Q: What does HSE06@PBE give for orthorhombic Sr₃PbF₈ in Cmmm?
A: The theoretical lowest direct bandgap is 6.674 eV.

Q: What does DFT-r2SCAN give for trigonal GaAlAsSb in P3m1?
A: The theoretical lowest direct bandgap is 0.694 eV.

Experiment gives unstrained TiO2 (anatase, I41/amd) a smallest direct gap of 3.98 eV (experiment quoted from earlier work).
Task: estimate the DFT-PBEsol result for trigonal TiO₂ in P3₂21 ((0001)-plane biaxial strain: +1.5%, cell clamped out of plane).
Answer: theoretical lowest direct bandgap 3.319 eV

Task: estimate the AM05 result for a sheet of GaBCO.
Answer: theoretical lowest direct bandgap 1.364 eV